Simulation summary

ScRh2NiB [P4/mmm], +3% biaxial strain in the (110) plane by HSE06 => V/N 13.4 Å³ per atom
rock-salt lead monotelluride [Fm3̄m] by SG4 (remark: without LO-TO splitting) => ω_max(Γ) 53 cm-1; vs expt.: highest zone-centre phonon 31.7 cm⁻¹ (a transverse optical mode, at 300 K)
CaHP [Pnma] by PET-MAD-S 1.6 (machine-learned potential) => formation energy -0.85 eV atom⁻¹
RbSbCl₃F [P1] by HSE06 => Debye temperature derived from elastic moduli 107.7 K